Computed values

formula; symmetry; case; measured; functional; mean atomic volume [Å^3/atom]
NiPdSn2O8; Imm2, No. 44; -; -; DFT-PBEsol; 10.9
RhSnTe; P21/c, No. 14; under 1.5 GPa; -; PET-OMat-S (machine-learned potential); 22.7
MgPbSnTe3; P3m1; +3% uniaxial strain along [0001]; -; DFT (r2SCAN); 31.6
CdMg7S6Se2; P3m1, No. 156; +2% equibiaxial strain in (0001); -; DFT-PBEsol; 24.2
Y2Zn17; R-3m, No. 166; -1.2% equibiaxial strain in (0001); unstrained Y2Zn17 (R-3m): volume 16.07 Å³/atom (diffraction); DFT (LDA); 13.8
Tl2MnSiTe4; I-42m, No. 121; -; -; r2SCAN+rVV10; 30.8
Co2FeAl; Fm-3m, No. 225; +2.4% equibiaxial strain in (110); -; DFT-PBEsol; 11.5
CO2-III; Cmce, No. 64; under 4 GPa; CO2 (Pa-3) at ambient pressure: volume 14.82 Å³/atom (150 K, diffraction); HSE06+D3; 11.8
Mg2Ga2Sn3; P-1; -; -; DFT (r2SCAN); 23.8
Mo7Ru; Im-3m, No. 229; -; -; HISS; 15.1
MgV2ZrO6; R3, No. 146; AFM, alternating (10-10) planes; -; DFT (r2SCAN); 10.8
NaTaO3; Pnma, No. 62; under 3 GPa; NaTaO3 (Pnma) at ambient pressure: volume 11.74 Å³/atom (diffraction); DFT (r2SCAN); 12.3
Li3UO4; Cmmm, No. 65; -; -; DFT-PBEsol; 10.9
Al7PSb6; I-4m2, No. 119; uniaxial strain ε = +1% along [100]; -; hybrid DFT (HSE06); 28.1
MnPd2PtNi4; P4/mmm, No. 123; -; -; DFT (LDA); 12.0
C6H16Al2Cl4N2; P-1, No. 2; uniaxial strain ε = +0.5% along [010]; -; HSE06+D3; 11.5